DFT results

r2SCAN meta-GGA run on CsCl-type LiAu in Pm-3m finished: volume = 14.8 Å3/atom
DFT (PBE) run on rhombohedral Co8WNb2Ta in R3m, No. 160, spin-unpolarized finished: volume = 12.5 Å3/atom
DFT (PBE) run on rhombohedral Al4CoMo in R-3m, No. 166 finished: volume = 16.5 Å3/atom
r2SCAN meta-GGA run on CaF2-type CoSi2, ε_[111] = +3%, uniaxial finished: volume = 12.7 Å3/atom; vs lab value: unstrained CoSi2 (Fm-3m): volume 12.87 Å³/atom (diffraction)
r2SCAN meta-GGA run on rhombohedral GaP in R-3m, No. 166, under biaxial strain of -1.5% in the (0001) plane finished: volume = 20.1 Å3/atom; vs lab value: unstrained GaP (F-43m): volume 20.24 Å³/atom (diffraction)
DFT (PBE) run on rhombohedral Ir2ScY4Mg in R-3m, No. 166 finished: volume = 22.8 Å3/atom
PET-MAD-S 1.6 (machine-learned potential) run on monoclinic AlGaIn4N6 in Cm, No. 8, ε_[100] = -3.6%, uniaxial finished: volume = 13.6 Å3/atom
PET-OMAD-S (machine-learned potential) run on tetragonal CsNaClI in P4/mmm, No. 123 finished: volume = 42.5 Å3/atom
r2SCAN meta-GGA run on cubic AlPdLi2 in F-43m, No. 216 finished: volume = 14.0 Å3/atom; vs lab value: volume 13.72 Å³/atom (diffraction)
PET-OMAD-S (machine-learned potential) run on KSbO3 in Pnma, -1.2% biaxial strain in the (100) plane finished: volume = 12.4 Å3/atom; vs lab value: unstrained KSbO3 (R-3): volume 15.11 Å³/atom (diffraction)
r2SCAN meta-GGA run on trigonal ZnMg3S4 in P3m1, No. 156 finished: volume = 21.8 Å3/atom
PBE+D3(BJ) run on VW2NbS8 in Pmm2, -1% uniaxial strain along [100] finished: volume = 17.4 Å3/atom
r2SCAN meta-GGA run on monoclinic Y2Ge2O7 in C2/m, No. 12 finished: volume = 14.1 Å3/atom; vs lab value: Y2Ge2O7 (P41212): volume 13.02 Å³/atom (diffraction)
DFT (PBEsol) run on CaS3 in Pmm2, at 1 GPa (remark: doubtful: the k-mesh, or the interpolation on it, may be too coarse) finished: volume = 20.4 Å3/atom
DFT-LDA run on ZB GaAs, under biaxial strain of +1.5% in the (110) plane finished: volume = 22.7 Å3/atom; vs lab value: unstrained GaAs (F-43m): volume 22.59 Å³/atom (diffraction)
PET-OMat-S (machine-learned potential) run on wurtzite AlSb in P63mc finished: volume = 30.2 Å3/atom; vs lab value: AlSb (F-43m): volume 28.86 Å³/atom (diffraction)
DFT (PBE) run on rhombohedral AlGa2N3 in R3, No. 146, under biaxial strain of +1.2% in the (0001) plane finished: volume = 11.6 Å3/atom
PET-OMat-S (machine-learned potential) run on beta′-CuZn finished: volume = 13.0 Å3/atom; vs lab value: volume 12.77 Å³/atom (diffraction)
EAM (force field) run on cubic CuTa in Pm-3m, No. 221 finished: volume = 14.5 Å3/atom
DFT (PBEsol) run on tetragonal VNb2Hf2N5 in I4/mmm, No. 139 finished: volume = 10.5 Å3/atom
MACE-MPA-0 (machine-learned potential) run on orthorhombic TaTiC2 in Pmmn, No. 59 finished: volume = 10.7 Å3/atom
PET-OMat-S (machine-learned potential) run on orthorhombic NiPtCoCu in Pmmm, No. 47, under biaxial strain of -0.75% in the (100) plane finished: volume = 12.3 Å3/atom
PET-OMat-S (machine-learned potential) run on SrCuHfO4 in I4mm, at 10 GPa finished: volume = 11.8 Å3/atom
DFT (PBE) run on Dy3Cr3B in Fdd2 finished: volume = 18.7 Å3/atom
r2SCAN+rVV10 run on orthorhombic SnZrO4 in Cmmm, No. 65, under biaxial strain of -3% in the (010) plane finished: volume = 11.8 Å3/atom
MACE-MPA-0 (machine-learned potential) run on rhombohedral ZnNiLa2O6 in R-3, No. 148 finished: volume = 12.0 Å3/atom
DFT (PBEsol) run on orthorhombic MoWCr2N4 in Pmm2, No. 25, under biaxial strain of +1.5% in the (001) plane finished: volume = 9.3 Å3/atom
DFT (PBEsol) run on C40 TaSi2 in P6422, No. 181 finished: volume = 14.3 Å3/atom; vs lab value: volume 14.47 Å³/atom (diffraction)
DFT (PBEsol) run on monoclinic Al2In2PAs3 in Cm, No. 8, ε_[010] = -2.4%, uniaxial finished: volume = 24.4 Å3/atom
DFT (PBEsol) run on hexagonal SnKPBr2 in P-6m2, No. 187 finished: volume = 31.7 Å3/atom
DFT (PBEsol) run on tetragonal NiCo5Ta2Ti2 in P4mm, No. 99, ε_[001] = -2%, uniaxial finished: volume = 12.6 Å3/atom
r2SCAN meta-GGA run on orthorhombic InZnCuSb2 in Pmmm, No. 47, 3 GPa finished: volume = 21.9 Å3/atom